DFT results

According to DFT (LDA), In2O3 (Pbcn) (+1.2% shear strain between [001] and [010]) has a computed VBM–CBM gap of 0.93 eV. Experimentally, unstrained In2O3 (cubic, Ia-3) has a band gap of 2.6 eV (indirect, forbidden). At the HSEsol level, NbS (Fm3̄m) shows a computed VBM–CBM gap of 0.00 eV. According to DFT-PBEsol, Ga₅In₂P₇ (R3m) (+4.5% uniaxial strain parallel to [0001]) has a computed VBM–CBM gap of 0.47 eV. At the DFT-PBEsol level, Zn₂Ag₂Pd (R3̄m) shows a computed VBM–CBM gap of 0.00 eV. According to hybrid DFT (HSE06), SnMg₂S₄ (I4̄2m) (biaxially strained by +3.6% in the (100) plane) has a computed VBM–CBM gap of 3.53 eV. Measurements on unstrained SnMg2S4 (orthorhombic, Pnma) find a band gap of 2.05 eV (approximate). At the DFT (LDA) level, Mo₂Ti₂WC₅ (R3m) shows a computed VBM–CBM gap of 0.00 eV. At the hybrid DFT (HSE06) level, GaRh₄Mg₃ (P4/mmm) shows a computed VBM–CBM gap of 0.00 eV. At the hybrid DFT (HSE06) level, AlGa₂B₂P₅ (R3m) (at the lattice parameters of Ga₂AlB₂As₅) shows a computed VBM–CBM gap of 1.43 eV. According to DFT (r2SCAN), Nb6GaSn (Pm-3) (on the lattice of Nb6AlGa) has a computed VBM–CBM gap of 0.00 eV. According to DD-r²SCANH, C₇H₆N₄O (P1̄) has a computed VBM–CBM gap of 4.52 eV. At the ωB97X level, Mg2Hg4SSe5 (P3m1) (-1% biaxial strain in the (0001) plane) shows a computed VBM–CBM gap of 4.49 eV. According to HSE06+D3(BJ), InYCl₆ (C2) has a computed VBM–CBM gap of 5.05 eV. At the RS-DDH level, MnC₁₈N₅H₁₆O₄ (P1̄) (+1.5% uniaxial strain parallel to [001]) shows a computed VBM–CBM gap of 3.85 eV. At the optPBE-vdW level, GaNb₃N (Cmcm) (biaxially strained by -0.8% in the (001) plane) shows a computed VBM–CBM gap of 0.00 eV. At the DFT (r2SCAN) level, Cr₃Sn₂S₈ (C2/m) (at the lattice parameters of Sn₂Cr₃Se₈) shows a computed VBM–CBM gap of 0.00 eV. At the M06-SX level, La₂As₄O₈BrCl (I4/mmm) shows a computed VBM–CBM gap of 1.37 eV. At the GW (G₀W₀@r²SCAN) level, Nb₅LaK₂O₁₅ (P4/mbm) (biaxially strained by -2.4% in the (001) plane) shows a computed VBM–CBM gap of 3.17 eV. According to hybrid DFT (HSE06), Ta₂TiHfSi₄ (Pmmm) (at the lattice parameters of HfTiV₂Si₄) has a computed VBM–CBM gap of 0.00 eV. At the MS1 level, GaNi₂Pt (I4̄m2) (at p = 7.5 GPa) shows a computed VBM–CBM gap of 0.00 eV. At the PBEsol+DMFT level, MoSSe (Cm) shows a computed VBM–CBM gap of 0.89 eV. Experiment gives MoSSe (P3m1) an optical gap of 1.68 eV (film, 1 layer, photoluminescence). At the hybrid DFT (HSE06) level, Ag₆TaMg (P4/mmm) shows a computed VBM–CBM gap of 0.00 eV. According to DFT-PBEsol, Pb₃Sr (R3̄m) has a computed VBM–CBM gap of 0.00 eV. Experiment gives Pb3Sr (Pm-3m) a band gap of 0 eV (a metal, no gap). According to v2-sregTM, La2NiCu (Amm2) (+2.25% shear strain between [100] and [001]) has a computed VBM–CBM gap of 0.00 eV. At the M05 level, TlAsP₂S₆ (P2₁) (at the lattice parameters of TlSbP₂S₆) shows a computed VBM–CBM gap of 3.77 eV. At the r²SCAN+rVV10 level, V2W4C3N3 (P3m1) shows a computed VBM–CBM gap of 0.00 eV. At the DFT-PBEsol level, Ni₉Co₂As (P4/mmm) (biaxially strained by -0.8% in the (001) plane) shows a computed VBM–CBM gap of 0.00 eV. At the DFT (r2SCAN) level, PtTiGe (P2₁/m) (at the lattice parameters of VPtGe) shows a computed VBM–CBM gap of 0.00 eV. At the hybrid DFT (HSE06) level, SnAg₂SrS₃Se (P2) shows a computed VBM–CBM gap of 1.06 eV. According to DFT-PBEsol, Ni₃Co₃IrMo (P4̄m2) has a computed VBM–CBM gap of 0.00 eV. At the mTASK level, Ta2HfVC3 (Cm) shows a computed VBM–CBM gap of 0.00 eV. According to DFT (r2SCAN), AsBi₃Se₂Te₄ (Imm2) has a computed VBM–CBM gap of 0.00 eV. At the hybrid DFT (HSE06) level, Sn2SiSe3S (Cm) (Cm order with 33% unlike pairs) shows a computed VBM–CBM gap of 0.98 eV.